TlBiF6 (space group R-3) by DFT-r2SCAN => volume 17.6 Å³/atom
hexagonal diamond Si (space group No. 194) by DFT-HSE06 => calculated band gap 0.97 eV [measured: band gap 1.2 eV (4-layer polytype, optical transmission)]
orthorhombic Zn2BaAs2 by DFT-PBE => volume 23.7 Å³/atom [measured: volume 23.19 Å³/atom (diffraction)]
LuCl3 (space group No. 12) by DFT-r2SCAN => density 3.86 g/cm³, energy above competing phases -1152 meV/atom, cohesive energy 4.62 eV/atom [measured: density 3.98 g/cm³ (monoclinic, 298 K, X-ray density)]